When Zn2(AsO4)(OH) (Pnnm) is measured, the formation enthalpy is -1402 kJ/mol (powder, 298.15 K, acid-solution calorimetry in 5 N HCl).
Q: What does r²SCAN give for paradamite (Zn₂(AsO₄)(OH))?
A: The formation energy is -1.49 eV/atom.

Q: What does HSE06 + spin-orbit coupling give for electrons in Si₂TeSe₃ [Cm, No. 8]?
A: The Seebeck coefficient at 600 K (doping 1e+18 per cm³) is -529 μV/K, the Seebeck coefficient at 600 K (doping 1e+19 per cm³) is -333 μV/K, the Seebeck coefficient at 600 K (doping 1e+20 per cm³) is -154 μV/K and the Seebeck coefficient at 600 K (doping 1e+21 per cm³) is -63 μV/K.

Q: What does r²SCAN give for KSbO3 [Fd-3m]?
A: The highest phonon frequency is 794 cm-1, the mean phonon frequency is 347 cm-1, the Debye temperature of the mean phonon frequency is 666 K, the widest phonon gap is 42 cm-1, the zero point energy is 64.6 meV/atom and the isochoric specific heat at 298 K is 0.462 J/(g K).

Q: What does HSE06 + spin-orbit coupling give for electrons in LiMgAuSn [F4̄3m, No. 216]?
A: The Seebeck coefficient at 900 K (doping 1e+18 per cm³) is -1 μV/K, the Seebeck coefficient at 900 K (doping 1e+19 per cm³) is -1 μV/K, the Seebeck coefficient at 900 K (doping 1e+20 per cm³) is -2 μV/K and the Seebeck coefficient at 900 K (doping 1e+21 per cm³) is -6 μV/K.